{"formula": "Sr16PdSn7O30(O2)", "sg": "Pm", "xc": "r2SCANh", "mean atomic volume [Å3/atom]": 14.8}
{"formula": "In2Zr3C2", "sg": "#166", "xc": "DFT (r2SCAN)", "mean atomic volume [Å3/atom]": 17.9}
{"formula": "Cu3Nb2O8", "sg": "P-1", "xc": "DFT (r2SCAN)", "mean atomic volume [Å3/atom]": 11.5}
{"formula": "tetragonal GeS2", "sg": "I-42d", "experimental value": "volume 22.88 Å³/atom (diffraction)", "xc": "r2SCAN+rVV10", "mean atomic volume [Å3/atom]": 23.3}
{"formula": "β′-Mo3Gd2O12", "experimental value": "volume 17.03 Å³/atom (diffraction)", "xc": "DFT (r2SCAN)", "mean atomic volume [Å3/atom]": 17.1}
{"formula": "InBiSe3", "sg": "#160", "xc": "r2SCAN+rVV10", "mean atomic volume [Å3/atom]": 27.2}
{"formula": "GaLiGeSiN4", "sg": "#7", "xc": "DFT (r2SCAN)", "mean atomic volume [Å3/atom]": 10.5}
{"formula": "NdMg2Ni", "sg": "Cmcm", "xc": "DFT (r2SCAN)", "mean atomic volume [Å3/atom]": 21.6}